DFT results

Compound & Symmetry & Method & Heat of formation [eV per atom] & experiment \\
\hline
rhombohedral FeF3 & - & r2SCAN+U & -2.64 & formation enthalpy = -1041.8 kJ/mol (D0_12, 298 K) \\
LiRh(AsO4)F & P-1 & r2SCAN & -1.58 & - \\
Fe9Si3O16 & R3m, #160 & r2SCAN+U & -2.04 & - \\
Mg2SnS4 & I-42m & r2SCAN & -1.11 & - \\
TiRuOsGe & P4/nmm, #129 & PBE & -0.52 & - \\
GdPt2Ge2 & I4/mmm, #139 & r2SCAN & -0.85 & - \\
ZrNI & R-3m & rev-vdW-DF2 & -1.51 & - \\
TlNbS3 & Pnma & r2SCAN+rVV10 & -0.92 & - \\
LiTaOCl4 & C2/c, #15 & r2SCAN+rVV10 & -2.06 & - \\
Ra2PbWO6 & C2/m, #12 & r2SCAN & -2.49 & - \\
RbK3Pt2C4 & P3m1 & r2SCAN+rVV10 & -0.13 & - \\
ZrTiAs & I4/mmm, #139 & r2SCAN & -1.10 & - \\
KYW2O8 & P4/nnc & HSE06 & -2.55 & - \\
La2NdAu3Te3 & P-62m, #189 & PBE & -1.13 & - \\
BaTa2O6 & C2/m & PBE & -2.97 & - \\
ZrAlB & Cmcm, #63 & r2SCAN & -0.60 & - \\
KAuTe & Cmcm, #63 & HSEsol & -0.68 & - \\
LaNi2H6 & P6/mmm, #191 & r2SCAN & -0.46 & - \\
TbCo2B2 & I4/mmm, #139 & PBE & -0.57 & - \\
BaAuIn2 & Cmcm, #63 & r2SCAN & -0.63 & - \\
SrCaMn2Ge2 & P4mm & r2SCAN & -0.59 & - \\
CdGeN2 & Pna21 & r2SCANh & -0.11 & - \\
Cs6PtSeI2 & P4/nmm, #129 & r2SCAN+rVV10 & -1.10 & - \\
Fe2Cl7 & P-31m, #162 & r2SCAN+rVV10 & -0.89 & - \\
Ba2La2Cu4O9 & P4mm, #99 & r2SCAN & -2.12 & - \\
PON & R32, #155 & PBE & -1.04 & PON (alloy, I-42d): formation enthalpy = -371.7 kJ/mol (298 K, high-temperature solution calorimetry in sodium molybdate melt) \\
MnI2Cl4 & I-4, #82 & r2SCAN+U & -0.71 & - \\
LaAgSn & P63mc, #186 & r2SCAN & -0.72 & - \\
LiTlO & Pmmn, #59 & r2SCAN+rVV10 & -1.32 & - \\
cubic Cs3AlF6 & Fm-3m & r2SCAN & -3.41 & - \\
NaLuTe2 & P-3m1 & r2SCAN+rVV10 & -1.48 & - \\
Bi2CdS4 & I-42d, #122 & r2SCAN+rVV10 & -0.48 & - \\